Computed values

Boltzmann equation in PET-OMat, on a structure that the potential relaxed and DFT didn't gives Ni₃B₂O₆ (Pnnm) (temperature: 300) a mean LTC at 300 K (phonon Boltzmann equation, machine-learned force field) of 9.36 W/(m K), a highest principal lattice thermal conductivity at 300 K from the Peierls–Boltzmann equation with a machine-learned force field of 9.98 W/(m K), a lowest directional lattice thermal conductivity at 300 K from the Boltzmann transport equation with a machine-learning interatomic potential of 8.96 W/(m K), a κL,max/κL,min at 300 K (MLIP, BTE) of 1.11, an average lattice thermal conductivity without isotope scattering at 300 K from the Boltzmann transport equation with a machine-learned interatomic potential of 9.59 W/(m K) and an average phonon broadening relative to mode frequency at 300 K from the BTE with a machine-learning force field of 1.46 %.

Boltzmann equation in PET-MAD, on a structure that the potential relaxed and DFT didn't predicts that HfSc₂O₅ (Cmcm) (temperature: 300, grain: 20) has a mean LTC at 300 K (phonon Boltzmann equation, machine-learned force field) of 11.52 W/(m K), a highest principal lattice thermal conductivity at 300 K from the Peierls–Boltzmann equation with a machine-learned force field of 14.72 W/(m K), a lowest directional lattice thermal conductivity at 300 K from the Boltzmann transport equation with a machine-learning interatomic potential of 8.25 W/(m K), a κL,max/κL,min at 300 K (MLIP, BTE) of 1.78, an average lattice thermal conductivity without isotope scattering at 300 K from the Boltzmann transport equation with a machine-learned interatomic potential of 11.55 W/(m K) and an average phonon broadening relative to mode frequency at 300 K from the BTE with a machine-learning force field of 1.61 %.

Boltzmann equation in PET-MAD, on a structure that the potential relaxed and DFT didn't predicts that TaCu₂RbTe₄ (Ama2) (temperature: 300) has a mean LTC at 300 K (phonon Boltzmann equation, machine-learned force field) of 0.30 W/(m K), a highest principal lattice thermal conductivity at 300 K from the Peierls–Boltzmann equation with a machine-learned force field of 0.44 W/(m K), a lowest directional lattice thermal conductivity at 300 K from the Boltzmann transport equation with a machine-learning interatomic potential of 0.19 W/(m K), a κL,max/κL,min at 300 K (MLIP, BTE) of 2.33, an average lattice thermal conductivity without isotope scattering at 300 K from the Boltzmann transport equation with a machine-learned interatomic potential of 0.31 W/(m K) and an average phonon broadening relative to mode frequency at 300 K from the BTE with a machine-learning force field of 5.60 %.

Boltzmann equation in PET-OMat, on a structure that the potential relaxed and DFT didn't predicts that WTa₂EuS₆ (Amm2) (temperature: 300) has a mean LTC at 300 K (phonon Boltzmann equation, machine-learned force field) of 6.17 W/(m K), a highest principal lattice thermal conductivity at 300 K from the Peierls–Boltzmann equation with a machine-learned force field of 9.12 W/(m K), a lowest directional lattice thermal conductivity at 300 K from the Boltzmann transport equation with a machine-learning interatomic potential of 1.90 W/(m K), a κL,max/κL,min at 300 K (MLIP, BTE) of 4.79, an average lattice thermal conductivity without isotope scattering at 300 K from the Boltzmann transport equation with a machine-learned interatomic potential of 6.28 W/(m K) and an average phonon broadening relative to mode frequency at 300 K from the BTE with a machine-learning force field of 0.61 %.

Boltzmann equation in PET-MAD, on a structure that the potential relaxed and DFT didn't predicts that Sn₃TeSe₂ (Pnma) (temperature: 300) has a mean LTC at 300 K (phonon Boltzmann equation, machine-learned force field) of 1.32 W/(m K), a highest principal lattice thermal conductivity at 300 K from the Peierls–Boltzmann equation with a machine-learned force field of 2.63 W/(m K), an average lattice thermal conductivity without isotope scattering at 300 K from the Boltzmann transport equation with a machine-learned interatomic potential of 1.34 W/(m K), an average phonon broadening relative to mode frequency at 300 K from the BTE with a machine-learning force field of 1.97 %, a relative coherence contribution to the lattice thermal conductivity at 300 K (BTE, machine-learned potential) of 10.45 % and a four-phonon scattering fraction for heat-carrying phonons at 300 K (BTE, MLIP) of 15.8 %.

Boltzmann equation in PET-MAD, on a structure that the potential relaxed and DFT didn't gives InLuCaSrTe₄ (P2/m) (temperature: 300) a mean LTC at 300 K (phonon Boltzmann equation, machine-learned force field) of 1.31 W/(m K), a highest principal lattice thermal conductivity at 300 K from the Peierls–Boltzmann equation with a machine-learned force field of 1.42 W/(m K), a lowest directional lattice thermal conductivity at 300 K from the Boltzmann transport equation with a machine-learning interatomic potential of 1.20 W/(m K), a κL,max/κL,min at 300 K (MLIP, BTE) of 1.18, an average lattice thermal conductivity without isotope scattering at 300 K from the Boltzmann transport equation with a machine-learned interatomic potential of 1.32 W/(m K) and an average phonon broadening relative to mode frequency at 300 K from the BTE with a machine-learning force field of 4.62 %.

Boltzmann equation in PET-MAD, on a structure that the potential relaxed and DFT didn't gives Al₂Ca₇Si₂Te₆ (P-3m1) (temperature: 300) a mean LTC at 300 K (phonon Boltzmann equation, machine-learned force field) of 3.65 W/(m K), a highest principal lattice thermal conductivity at 300 K from the Peierls–Boltzmann equation with a machine-learned force field of 4.12 W/(m K), a lowest directional lattice thermal conductivity at 300 K from the Boltzmann transport equation with a machine-learning interatomic potential of 2.72 W/(m K), a κL,max/κL,min at 300 K (MLIP, BTE) of 1.52, an average lattice thermal conductivity without isotope scattering at 300 K from the Boltzmann transport equation with a machine-learned interatomic potential of 3.74 W/(m K) and an average phonon broadening relative to mode frequency at 300 K from the BTE with a machine-learning force field of 1.31 %.

Boltzmann equation in PET-MAD, on a structure that the potential relaxed and DFT didn't gives MgIn2P2 (P63/mmc) (temperature: 300) a mean LTC at 300 K (phonon Boltzmann equation, machine-learned force field) of 3.23 W/(m K), a highest principal lattice thermal conductivity at 300 K from the Peierls–Boltzmann equation with a machine-learned force field of 3.70 W/(m K), a lowest directional lattice thermal conductivity at 300 K from the Boltzmann transport equation with a machine-learning interatomic potential of 3.00 W/(m K), a κL,max/κL,min at 300 K (MLIP, BTE) of 1.23, an average lattice thermal conductivity without isotope scattering at 300 K from the Boltzmann transport equation with a machine-learned interatomic potential of 3.24 W/(m K) and an average phonon broadening relative to mode frequency at 300 K from the BTE with a machine-learning force field of 3.83 %.

Boltzmann equation in PET-MAD, on a structure that the potential relaxed and DFT didn't gives Ba2Mg3F10 (C2/m) (temperature: 300) a mean LTC at 300 K (phonon Boltzmann equation, machine-learned force field) of 1.71 W/(m K), a highest principal lattice thermal conductivity at 300 K from the Peierls–Boltzmann equation with a machine-learned force field of 2.15 W/(m K), a lowest directional lattice thermal conductivity at 300 K from the Boltzmann transport equation with a machine-learning interatomic potential of 1.32 W/(m K), a κL,max/κL,min at 300 K (MLIP, BTE) of 1.63, an average lattice thermal conductivity without isotope scattering at 300 K from the Boltzmann transport equation with a machine-learned interatomic potential of 1.71 W/(m K) and an average phonon broadening relative to mode frequency at 300 K from the BTE with a machine-learning force field of 3.50 %.

Boltzmann equation in PET-MAD, on a structure that the potential relaxed and DFT didn't predicts that VPtAl (F-43m) (temperature: 300) has a mean LTC at 300 K (phonon Boltzmann equation, machine-learned force field) of 25.26 W/(m K), a highest principal lattice thermal conductivity at 300 K from the Peierls–Boltzmann equation with a machine-learned force field of 25.26 W/(m K), a lowest directional lattice thermal conductivity at 300 K from the Boltzmann transport equation with a machine-learning interatomic potential of 25.26 W/(m K), a κL,max/κL,min at 300 K (MLIP, BTE) of 1.00, an average lattice thermal conductivity without isotope scattering at 300 K from the Boltzmann transport equation with a machine-learned interatomic potential of 25.36 W/(m K) and an average phonon broadening relative to mode frequency at 300 K from the BTE with a machine-learning force field of 0.77 %.

Boltzmann equation in PET-OMat, on a structure that the potential relaxed and DFT didn't gives MnMgO₃ ilmenite (temperature: 300) (remark: without scattering by spins) a mean LTC at 300 K (phonon Boltzmann equation, machine-learned force field) of 17.89 W/(m K), a highest principal lattice thermal conductivity at 300 K from the Peierls–Boltzmann equation with a machine-learned force field of 19.65 W/(m K), a lowest directional lattice thermal conductivity at 300 K from the Boltzmann transport equation with a machine-learning interatomic potential of 14.37 W/(m K), a κL,max/κL,min at 300 K (MLIP, BTE) of 1.37, an average lattice thermal conductivity without isotope scattering at 300 K from the Boltzmann transport equation with a machine-learned interatomic potential of 18.12 W/(m K) and a κ_lat (a axis, 300 K, MLIP-BTE) of 19.65 W/(m K).

Boltzmann equation in PET-OMat, on a structure that the potential relaxed and DFT didn't gives Cr₃Mg₁₆S₁₉ (R3) (temperature: 300) a mean LTC at 300 K (phonon Boltzmann equation, machine-learned force field) of 2.78 W/(m K), a highest principal lattice thermal conductivity at 300 K from the Peierls–Boltzmann equation with a machine-learned force field of 2.97 W/(m K), a lowest directional lattice thermal conductivity at 300 K from the Boltzmann transport equation with a machine-learning interatomic potential of 2.69 W/(m K), a κL,max/κL,min at 300 K (MLIP, BTE) of 1.11, an average lattice thermal conductivity without isotope scattering at 300 K from the Boltzmann transport equation with a machine-learned interatomic potential of 2.79 W/(m K) and an average phonon broadening relative to mode frequency at 300 K from the BTE with a machine-learning force field of 2.94 %.

Boltzmann equation in PET-MAD, on a structure that the potential relaxed and DFT didn't predicts that KBa2CaHf3TaO12 (P1) (temperature: 300) has a mean LTC at 300 K (phonon Boltzmann equation, machine-learned force field) of 2.26 W/(m K), a highest principal lattice thermal conductivity at 300 K from the Peierls–Boltzmann equation with a machine-learned force field of 2.39 W/(m K), a lowest directional lattice thermal conductivity at 300 K from the Boltzmann transport equation with a machine-learning interatomic potential of 2.12 W/(m K), a κL,max/κL,min at 300 K (MLIP, BTE) of 1.13, an average lattice thermal conductivity without isotope scattering at 300 K from the Boltzmann transport equation with a machine-learned interatomic potential of 2.26 W/(m K) and a relative coherence contribution to the lattice thermal conductivity at 300 K (BTE, machine-learned potential) of 36.20 %.

Boltzmann equation in PET-MAD, on a structure that the potential relaxed and DFT didn't predicts that HfBaSe₃ (Pnma) (temperature: 300) has a mean LTC at 300 K (phonon Boltzmann equation, machine-learned force field) of 1.74 W/(m K), a highest principal lattice thermal conductivity at 300 K from the Peierls–Boltzmann equation with a machine-learned force field of 2.81 W/(m K), a lowest directional lattice thermal conductivity at 300 K from the Boltzmann transport equation with a machine-learning interatomic potential of 1.18 W/(m K), a κL,max/κL,min at 300 K (MLIP, BTE) of 2.37, an average lattice thermal conductivity without isotope scattering at 300 K from the Boltzmann transport equation with a machine-learned interatomic potential of 1.76 W/(m K) and an average phonon broadening relative to mode frequency at 300 K from the BTE with a machine-learning force field of 1.88 %.

Boltzmann equation in PET-MAD, on a structure that the potential relaxed and DFT didn't predicts that AuZnRbTe₂ (Pbcm) (temperature: 300) has a mean LTC at 300 K (phonon Boltzmann equation, machine-learned force field) of 0.38 W/(m K), a highest principal lattice thermal conductivity at 300 K from the Peierls–Boltzmann equation with a machine-learned force field of 0.50 W/(m K), a lowest directional lattice thermal conductivity at 300 K from the Boltzmann transport equation with a machine-learning interatomic potential of 0.21 W/(m K), a κL,max/κL,min at 300 K (MLIP, BTE) of 2.43, an average lattice thermal conductivity without isotope scattering at 300 K from the Boltzmann transport equation with a machine-learned interatomic potential of 0.39 W/(m K) and an average phonon broadening relative to mode frequency at 300 K from the BTE with a machine-learning force field of 6.79 %.

Boltzmann equation in PET-MAD, on a structure that the potential relaxed and DFT didn't gives RuMgGe (I4mm) (temperature: 300) a mean LTC at 300 K (phonon Boltzmann equation, machine-learned force field) of 9.41 W/(m K), a highest principal lattice thermal conductivity at 300 K from the Peierls–Boltzmann equation with a machine-learned force field of 11.48 W/(m K), a lowest directional lattice thermal conductivity at 300 K from the Boltzmann transport equation with a machine-learning interatomic potential of 5.27 W/(m K), a κL,max/κL,min at 300 K (MLIP, BTE) of 2.18, an average lattice thermal conductivity without isotope scattering at 300 K from the Boltzmann transport equation with a machine-learned interatomic potential of 9.87 W/(m K) and an average phonon broadening relative to mode frequency at 300 K from the BTE with a machine-learning force field of 1.01 %.

Boltzmann equation in PET-MAD, on a structure that the potential relaxed and DFT didn't predicts that GaCdCsTe₃ (C2/c) (temperature: 300) has a mean LTC at 300 K (phonon Boltzmann equation, machine-learned force field) of 0.48 W/(m K), a highest principal lattice thermal conductivity at 300 K from the Peierls–Boltzmann equation with a machine-learned force field of 0.59 W/(m K), a lowest directional lattice thermal conductivity at 300 K from the Boltzmann transport equation with a machine-learning interatomic potential of 0.28 W/(m K), a κL,max/κL,min at 300 K (MLIP, BTE) of 2.09, an average lattice thermal conductivity without isotope scattering at 300 K from the Boltzmann transport equation with a machine-learned interatomic potential of 0.49 W/(m K) and an average phonon broadening relative to mode frequency at 300 K from the BTE with a machine-learning force field of 3.14 %.

Boltzmann equation in PET-MAD, on a structure that the potential relaxed and DFT didn't predicts that ZnMgS₂ (P-4m2) (temperature: 300) has a mean LTC at 300 K (phonon Boltzmann equation, machine-learned force field) of 20.62 W/(m K), a highest principal lattice thermal conductivity at 300 K from the Peierls–Boltzmann equation with a machine-learned force field of 22.37 W/(m K), a lowest directional lattice thermal conductivity at 300 K from the Boltzmann transport equation with a machine-learning interatomic potential of 17.12 W/(m K), a κL,max/κL,min at 300 K (MLIP, BTE) of 1.31, an average lattice thermal conductivity without isotope scattering at 300 K from the Boltzmann transport equation with a machine-learned interatomic potential of 21.86 W/(m K) and an average phonon broadening relative to mode frequency at 300 K from the BTE with a machine-learning force field of 0.83 %.

Boltzmann equation in PET-MAD, on a structure that the potential relaxed and DFT didn't gives Al₂GeO₅ (Pnma) (temperature: 300) a mean LTC at 300 K (phonon Boltzmann equation, machine-learned force field) of 10.60 W/(m K), an average lattice thermal conductivity without isotope scattering at 300 K from the Boltzmann transport equation with a machine-learned interatomic potential of 10.70 W/(m K), an average phonon broadening relative to mode frequency at 300 K from the BTE with a machine-learning force field of 1.40 %, a relative coherence contribution to the lattice thermal conductivity at 300 K (BTE, machine-learned potential) of 5.63 %, a four-phonon scattering fraction for heat-carrying phonons at 300 K (BTE, MLIP) of 12.7 % and a phonon mean free path at 50% cumulative lattice thermal conductivity at 300 K (BTE, machine-learning potential) of 48.4 nm.

Boltzmann equation in PET-MAD, on a structure that the potential relaxed and DFT didn't predicts that Zn₂TeSe (P-4m2) (temperature: 300) has a mean LTC at 300 K (phonon Boltzmann equation, machine-learned force field) of 15.45 W/(m K), a highest principal lattice thermal conductivity at 300 K from the Peierls–Boltzmann equation with a machine-learned force field of 15.64 W/(m K), a lowest directional lattice thermal conductivity at 300 K from the Boltzmann transport equation with a machine-learning interatomic potential of 15.07 W/(m K), a κL,max/κL,min at 300 K (MLIP, BTE) of 1.04, an average lattice thermal conductivity without isotope scattering at 300 K from the Boltzmann transport equation with a machine-learned interatomic potential of 16.13 W/(m K) and an average phonon broadening relative to mode frequency at 300 K from the BTE with a machine-learning force field of 0.91 %.

Boltzmann equation in PET-MAD, on a structure that the potential relaxed and DFT didn't gives gold monosulfide (AuS) (C2/m) (temperature: 300) a mean LTC at 300 K (phonon Boltzmann equation, machine-learned force field) of 8.74 W/(m K), a highest principal lattice thermal conductivity at 300 K from the Peierls–Boltzmann equation with a machine-learned force field of 23.44 W/(m K), a lowest directional lattice thermal conductivity at 300 K from the Boltzmann transport equation with a machine-learning interatomic potential of 1.04 W/(m K), a κL,max/κL,min at 300 K (MLIP, BTE) of 22.50, an average lattice thermal conductivity without isotope scattering at 300 K from the Boltzmann transport equation with a machine-learned interatomic potential of 8.79 W/(m K) and an average phonon broadening relative to mode frequency at 300 K from the BTE with a machine-learning force field of 0.93 %.

When CuP2 (P21/c) is measured, the thermal conductivity is 3.57 W/(m K) (single crystal, along a, 300 K, less the electrons' part, steady-state comparative method). Boltzmann equation in PET-MAD, on a structure that the potential relaxed and DFT didn't gives CuP2 (P21/c) (temperature: 300) a mean LTC at 300 K (phonon Boltzmann equation, machine-learned force field) of 2.44 W/(m K), a highest principal lattice thermal conductivity at 300 K from the Peierls–Boltzmann equation with a machine-learned force field of 2.86 W/(m K), a lowest directional lattice thermal conductivity at 300 K from the Boltzmann transport equation with a machine-learning interatomic potential of 2.13 W/(m K), a κL,max/κL,min at 300 K (MLIP, BTE) of 1.34, an average lattice thermal conductivity without isotope scattering at 300 K from the Boltzmann transport equation with a machine-learned interatomic potential of 2.45 W/(m K) and an average phonon broadening relative to mode frequency at 300 K from the BTE with a machine-learning force field of 3.50 %.

Boltzmann equation in PET-MAD, on a structure that the potential relaxed and DFT didn't gives CuAl3SiAs4Te (P1) (temperature: 300) a mean LTC at 300 K (phonon Boltzmann equation, machine-learned force field) of 14.70 W/(m K), a highest principal lattice thermal conductivity at 300 K from the Peierls–Boltzmann equation with a machine-learned force field of 15.63 W/(m K), a lowest directional lattice thermal conductivity at 300 K from the Boltzmann transport equation with a machine-learning interatomic potential of 14.01 W/(m K), a κL,max/κL,min at 300 K (MLIP, BTE) of 1.12, an average lattice thermal conductivity without isotope scattering at 300 K from the Boltzmann transport equation with a machine-learned interatomic potential of 14.90 W/(m K) and an average phonon broadening relative to mode frequency at 300 K from the BTE with a machine-learning force field of 0.71 %.

Boltzmann equation in PET-OMat, on a structure that the potential relaxed and DFT didn't gives Ni2AsO4F (Cc) (temperature: 300) a mean LTC at 300 K (phonon Boltzmann equation, machine-learned force field) of 3.74 W/(m K), an average lattice thermal conductivity without isotope scattering at 300 K from the Boltzmann transport equation with a machine-learned interatomic potential of 3.75 W/(m K), an average phonon broadening relative to mode frequency at 300 K from the BTE with a machine-learning force field of 2.19 %, a relative coherence contribution to the lattice thermal conductivity at 300 K (BTE, machine-learned potential) of 14.13 %, a four-phonon scattering fraction for heat-carrying phonons at 300 K (BTE, MLIP) of 5.2 % and a phonon mean free path at 50% cumulative lattice thermal conductivity at 300 K (BTE, machine-learning potential) of 33.2 nm.

Boltzmann equation in PET-MAD, on a structure that the potential relaxed and DFT didn't predicts that BiPdSc (F-43m) (temperature: 300, grain: 50) has a mean LTC at 300 K (phonon Boltzmann equation, machine-learned force field) of 9.25 W/(m K), a highest principal lattice thermal conductivity at 300 K from the Peierls–Boltzmann equation with a machine-learned force field of 9.25 W/(m K), a lowest directional lattice thermal conductivity at 300 K from the Boltzmann transport equation with a machine-learning interatomic potential of 9.25 W/(m K), a κL,max/κL,min at 300 K (MLIP, BTE) of 1.00, an average lattice thermal conductivity without isotope scattering at 300 K from the Boltzmann transport equation with a machine-learned interatomic potential of 9.33 W/(m K) and an average phonon broadening relative to mode frequency at 300 K from the BTE with a machine-learning force field of 0.79 %.

Boltzmann equation in PET-MAD, on a structure that the potential relaxed and DFT didn't gives Na6SrBi2Mg2HgO12 (P2) (temperature: 300) a mean LTC at 300 K (phonon Boltzmann equation, machine-learned force field) of 1.46 W/(m K), a highest principal lattice thermal conductivity at 300 K from the Peierls–Boltzmann equation with a machine-learned force field of 1.69 W/(m K), a lowest directional lattice thermal conductivity at 300 K from the Boltzmann transport equation with a machine-learning interatomic potential of 1.31 W/(m K), a κL,max/κL,min at 300 K (MLIP, BTE) of 1.30, an average lattice thermal conductivity without isotope scattering at 300 K from the Boltzmann transport equation with a machine-learned interatomic potential of 1.46 W/(m K) and an average phonon broadening relative to mode frequency at 300 K from the BTE with a machine-learning force field of 4.40 %.

Boltzmann equation in PET-MAD, on a structure that the potential relaxed and DFT didn't predicts that AlInO₃ (P6₃/mmc) (temperature: 300) has a mean LTC at 300 K (phonon Boltzmann equation, machine-learned force field) of 28.88 W/(m K), a highest principal lattice thermal conductivity at 300 K from the Peierls–Boltzmann equation with a machine-learned force field of 31.59 W/(m K), a lowest directional lattice thermal conductivity at 300 K from the Boltzmann transport equation with a machine-learning interatomic potential of 23.47 W/(m K), a κL,max/κL,min at 300 K (MLIP, BTE) of 1.35, an average lattice thermal conductivity without isotope scattering at 300 K from the Boltzmann transport equation with a machine-learned interatomic potential of 28.99 W/(m K) and an average phonon broadening relative to mode frequency at 300 K from the BTE with a machine-learning force field of 1.01 %.

Measurements on Y2O3 (bixbyite, Ia-3) find a thermal conductivity of 13.6 W/(m K) (303 K, undoped). Boltzmann equation in PET-MAD, on a structure that the potential relaxed and DFT didn't predicts that Y2O3 (R-3c) (temperature: 300) has a mean LTC at 300 K (phonon Boltzmann equation, machine-learned force field) of 13.83 W/(m K), a highest principal lattice thermal conductivity at 300 K from the Peierls–Boltzmann equation with a machine-learned force field of 13.90 W/(m K), a lowest directional lattice thermal conductivity at 300 K from the Boltzmann transport equation with a machine-learning interatomic potential of 13.69 W/(m K), a κL,max/κL,min at 300 K (MLIP, BTE) of 1.01, an average lattice thermal conductivity without isotope scattering at 300 K from the Boltzmann transport equation with a machine-learned interatomic potential of 13.83 W/(m K) and an average phonon broadening relative to mode frequency at 300 K from the BTE with a machine-learning force field of 1.58 %.

Boltzmann equation in PET-MAD, on a structure that the potential relaxed and DFT didn't predicts that GaMg₂AsN₄ (I-4) (temperature: 300) has a mean LTC at 300 K (phonon Boltzmann equation, machine-learned force field) of 54.81 W/(m K), a highest principal lattice thermal conductivity at 300 K from the Peierls–Boltzmann equation with a machine-learned force field of 58.38 W/(m K), a lowest directional lattice thermal conductivity at 300 K from the Boltzmann transport equation with a machine-learning interatomic potential of 53.03 W/(m K), a κL,max/κL,min at 300 K (MLIP, BTE) of 1.10, an average lattice thermal conductivity without isotope scattering at 300 K from the Boltzmann transport equation with a machine-learned interatomic potential of 57.13 W/(m K) and an average phonon broadening relative to mode frequency at 300 K from the BTE with a machine-learning force field of 0.42 %.

Boltzmann equation in PET-MAD, on a structure that the potential relaxed and DFT didn't gives SnMgAg₂Te₄ (I-4) (temperature: 300) a mean LTC at 300 K (phonon Boltzmann equation, machine-learned force field) of 1.32 W/(m K), a highest principal lattice thermal conductivity at 300 K from the Peierls–Boltzmann equation with a machine-learned force field of 1.34 W/(m K), a lowest directional lattice thermal conductivity at 300 K from the Boltzmann transport equation with a machine-learning interatomic potential of 1.28 W/(m K), a κL,max/κL,min at 300 K (MLIP, BTE) of 1.05, an average lattice thermal conductivity without isotope scattering at 300 K from the Boltzmann transport equation with a machine-learned interatomic potential of 1.33 W/(m K) and an average phonon broadening relative to mode frequency at 300 K from the BTE with a machine-learning force field of 3.84 %.

Boltzmann equation in PET-MAD, on a structure that the potential relaxed and DFT didn't gives CaNaI₃ (R3c) (temperature: 300) a mean LTC at 300 K (phonon Boltzmann equation, machine-learned force field) of 0.83 W/(m K), a highest principal lattice thermal conductivity at 300 K from the Peierls–Boltzmann equation with a machine-learned force field of 1.00 W/(m K), a lowest directional lattice thermal conductivity at 300 K from the Boltzmann transport equation with a machine-learning interatomic potential of 0.75 W/(m K), a κL,max/κL,min at 300 K (MLIP, BTE) of 1.33, an average lattice thermal conductivity without isotope scattering at 300 K from the Boltzmann transport equation with a machine-learned interatomic potential of 0.83 W/(m K) and an average phonon broadening relative to mode frequency at 300 K from the BTE with a machine-learning force field of 6.30 %.

Boltzmann equation in PET-MAD, on a structure that the potential relaxed and DFT didn't predicts that SrFe3PdSb12 (R-3) (temperature: 300) has a mean LTC at 300 K (phonon Boltzmann equation, machine-learned force field) of 7.13 W/(m K), a highest principal lattice thermal conductivity at 300 K from the Peierls–Boltzmann equation with a machine-learned force field of 7.84 W/(m K), a lowest directional lattice thermal conductivity at 300 K from the Boltzmann transport equation with a machine-learning interatomic potential of 6.78 W/(m K), a κL,max/κL,min at 300 K (MLIP, BTE) of 1.16, an average lattice thermal conductivity without isotope scattering at 300 K from the Boltzmann transport equation with a machine-learned interatomic potential of 7.18 W/(m K) and an average phonon broadening relative to mode frequency at 300 K from the BTE with a machine-learning force field of 0.69 %.